Calculated properties

compound & space group & system & experiment & method & remark & result \\
\hline
davemaoite (CaSiO$_3$) & Pm-3m & Be-on-Si substitution (BeSi), 1 out of 7 & - & HSE & doubtful: the moment doesn't fit the electron count, so bands are partly filled on this k-mesh & theoretical widest gap near the Fermi level 6.119 eV; theoretical gap between filled and empty levels 0.000 eV; net spin moment of the cell 1.001 μB; largest spin moment on one atom 0.100 μB \\
Fr$_2$NbBr$_6$ (110) surface & Fm-3m & 15.2 Å thick & - & r²SCAN & - & surface energy 0.11 J/m² \\
NaRhSe$_2$ & R-3m & - & - & GGA-PBEsol & - & bulk modulus 58 GPa \\
L21 ScNi$_2$In & - & Hf-on-Sc substitution (HfSc), 1 out of 8 & - & r²SCAN+SOC & - & density of states within about 0.4 eV of the Fermi level 0.645 states/eV per atom \\
Hg3SSe2 & Cc & In substituting for Hg (site 3 of 3), 1 in 18 & - & r²SCAN & doubtful & substitution energy -0.75 eV \\
Cd$_4$ZnSSe$_4$ & R3m & neutral Cd vacancy (VCd) (site 4 of 4), 30-site supercell & - & GGA-PBEsol & doubtful: the moment doesn't fit the electron count, so bands are partly filled on this k-mesh & net spin moment of the cell 0.817 μB; largest spin moment on one atom 0.211 μB \\
Sn$_5$S$_6$Se$_4$ & Cm & P-on-Se substitution (PSe) (site 3 of 4), 1 out of 8 & undoped SnS1.2Se0.8 (alloy, P-3m1): band gap 1.71 eV (300 K, piezoreflectance) & SCAN+rVV10 & doubtful & theoretical widest gap near the Fermi level 0.641 eV \\
Sr$_2$MgBi$_2$ & Cmc2$_1$ & - & - & HISS & - & theoretical smallest direct gap 1.249 eV \\
La$_4$Zn$_3$Si$_5$ & P-6m2 & Ag-on-Zn substitution (AgZn) (site 1 of 2), 1 out of 9 & - & r²SCAN+SOC & - & density of states within about 0.4 eV of the Fermi level 0.436 states/eV per atom \\
L12 VCo$_3$ & - & Ir-on-Co substitution ($\mathrm{Ir_{Co}}$), 1 out of 24 & - & r²SCAN & - & density of states within about 0.4 eV of the Fermi level 0.790 states/eV per atom \\
MnB & I4$_1$/amd & - & - & PBEsol+DMFT & - & largest lasting moment of a d shell in the paramagnet 1.316 μB; largest instantaneous moment of a d shell 2.271 μB \\
TiCu$_2$Al & Fm-3m & - & - & LDA & - & density of states within about 0.4 eV of the Fermi level 0.459 states/eV per atom \\
HfNb$_2$C$_2$ & C2/m & - & - & r²SCAN+rVV10+SOC & - & density of states within about 0.4 eV of the Fermi level 0.312 states/eV per atom \\
InGa$_6$P$_5$As$_2$ & R3m & neutral Ga vacancy (VGa) (site 3 of 6), 42-atom supercell, elemental reference states & - & MACE-MPA-0+D3(BJ) (machine-learned potential) & - & formation energy 1.15 eV \\
Ca$_3$Pd$_2$Au$_7$ (100) surface & C2/m & 4.5 Å thick & - & HSE & doubtful & density of states within about 0.2 eV of the Fermi level 0.352 states/eV per atom \\
TaW3 & P4/mmm & Ti substituting for W (next to 8 W), 1 in 24 & - & HSE & doubtful: it includes the strain energy of another functional's geometry & substitution energy 0.16 eV \\
Ir$_5$Al$_6$ (001) surface & Immm & 19.0 Å thick & - & HSE & doubtful: it includes the strain energy of another functional's geometry & surface energy 1.99 J/m² \\
NiAu$_2$In & P4/mmm & - & - & r²SCAN & - & density of states within about 0.4 eV of the Fermi level 0.450 states/eV per atom \\
KAu$_3$Sn$_3$ (010) surface & Pmmn & 11.5 Å thick & - & GGA-PBEsol & - & surface energy 0.62 J/m² \\
rutile-type RuO$_2$ & - & Br-on-O substitution (BrO), 1 out of 16 & - & r²SCAN & - & density of states within about 0.4 eV of the Fermi level 0.602 states/eV per atom \\
Ir$_3$Co (100) surface & I4/mmm & 5.6 Å thick & - & HSE & - & spin polarisation near the Fermi level -4.03 %; largest spin moment on one atom 2.376 μB \\
SbVS$_4$ & C2/m & sheet, 2L & - & HSE06+D3(BJ) & doubtful & electron affinity 6.48 eV \\
Cs$_2$MgCl$_4$ (100) surface & I4/mmm & 10.1 Å thick & - & HSE & - & theoretical smallest direct gap 5.738 eV \\
NiGe & P4/nmm & (001) surface, 9.6 Å film & - & HSEsol+SOC & doubtful: the k-mesh, or the interpolation on it, may be too coarse & work function 4.70 eV \\
Sc6In2O & Fm-3m & - & - & SG4 & - & density of states within about 0.2 eV of the Fermi level 1.080 states/eV per atom \\
Pb$_2$ZrNbO$_6$ & R3m & - & - & r²SCAN & - & density of states within about 0.4 eV of the Fermi level 0.379 states/eV per atom \\
IrRhZnAl (110) surface & F-43m & 8.4 Å thick & - & r²SCAN+SOC & - & work function 4.83 eV \\
IrCo$_4$ (101) surface & I4/m & 8.9 Å thick & - & SCAN+rVV10 & doubtful: it includes the strain energy of another functional's geometry & surface energy 2.76 J/m² \\
Ti$_6$Ni$_7$ (10-11) surface & R-3m & 12.1 Å thick & - & LDA & - & density of states within about 0.2 eV of the Fermi level 1.380 states/eV per atom \\
V$_2$WMo$_2$ (10-11) surface & R-3m & 3.6 Å thick & - & GGA-PBEsol & - & theoretical band gap 0.00 eV \\
Au$_4$AgCu$_2$Sn$_5$ & P3m1 & - & - & mBEEF & - & density of states within about 0.4 eV of the Fermi level 0.368 states/eV per atom \\
Mg$_2$CdHgSe$_4$ (010) surface & Cm & 6.4 Å thick & - & LDA & - & ionization potential 5.97 eV \\